Simulation summary

| crystal | space group | functional | result | observed |
|---|---|---|---|---|
| Pd-Zn compound Pd₇Zn | #139 | r2SCAN meta-GGA | shortest Pd–Pd distance 2.72 angstrom; shortest Pd–Zn bond length 2.72 angstrom | - |
| NiTeO₃ | #62 | HSE06 hybrid DFT | highest Ni on-site moment magnitude within atom-centered spheres 1.72 μ_B | ordered moment 1.88 μB (for Ni, along b, 2.5 K, neutron powder diffraction) |